formula  symmetry  case  theory  remark  result  lab value
trigonal Al$_{3}$B$_{3}$P$_{4}$As$_{2}$  P3m1, No. 156  -  DFT-LDA  -  atomic volume 16.2 A^3/atom  -
Cd4MnPd5  P4/mmm  no spin  r2SCAN meta-GGA  -  N(E) within ~0.4 eV of E$_{F}$ 0.660 states/eV per atom  -
rock-salt ScP  Fm-3m  -  AM05  -  atomic volume 18.1 A^3/atom  volume = 18.74 Å³/atom (diffraction)
orthorhombic Zr$_{6}$FeCd$_{5}$  Immm, No. 71  at a pressure of 4 GPa  r2SCAN meta-GGA  -  calculated electronic band gap 0.00 eV  -
CsCd4Bi3  P4/mmm  +2.4% uniaxial strain along [110]  AM05  -  N(E) within ~0.2 eV of E$_{F}$ 0.195 states/eV per atom  -
trigonal Y$_{2}$Se$_{3}$  P$\bar{3}$m1, No. 164  +1.5% [1$\bar{1}$00]/[0001] shear strain  HSE06 hybrid DFT  -  calculated direct band gap 2.295 eV; hole eff. mass (directional harmonic avg.) 0.289 mₑ; median optical excitation energy 5.226 eV  -
Ba2AsBr  R-3m  -  r2SCAN meta-GGA  -  heat of formation -1.95 eV per atom  -
tetragonal Pt$_{5}$Ni$_{4}$Co  P4/mmm, No. 123  +5.4% [110]/[001] shear strain  DFT (PBEsol)  -  N(E) within ~0.2 eV of E$_{F}$ 1.462 states/eV per atom; spin polarization near the Fermi level -40.92 %; maximum atom-resolved spin moment 1.862 Bohr magnetons; ΔE vs. the undeformed cell 16.28 meV per atom; τ 7.415 GPa  -
rhombohedral Sn$_{2}$Ge$_{2}$Pb$_{3}$  R3m, No. 160  -  PET-OMAD-S (machine-learned potential)  -  atomic volume 33.8 A^3/atom  -
cubic PbSnS$_{3}$  Pm$\bar{3}$m, No. 221  at a pressure of 12 GPa  DFT (PBEsol)  -  N(E) within ~0.2 eV of E$_{F}$ 0.257 states/eV per atom; G$_{VRH}$ 45.84 GPa; Young's modulus (Voigt–Reuss–Hill average) 121.4 GPa; elastic stiffness constant C$_{11}$ 222.5 GPa; elastic stiffness constant C$_{12}$ 61.80 GPa; elastic stiffness constant C$_{44}$ 30.91 GPa  -
monoclinic Nb$_{2}$Re$_{2}$S$_{7}$Te  Pm, No. 6  +1.5% strain applied along the [010] axis  HLE17  doubtful: the gap is so narrow that the bands may be inverted  average electron effective mass 3.83 mₑ  -
monoclinic AgPtCu$_{2}$  P2/c, No. 13  +2% isotropic strain within the (001) plane  EAM (force field)  -  ΔE vs. the undeformed cell 7.166 meV per atom; average in-plane stress (tensile positive) 3.959 GPa  -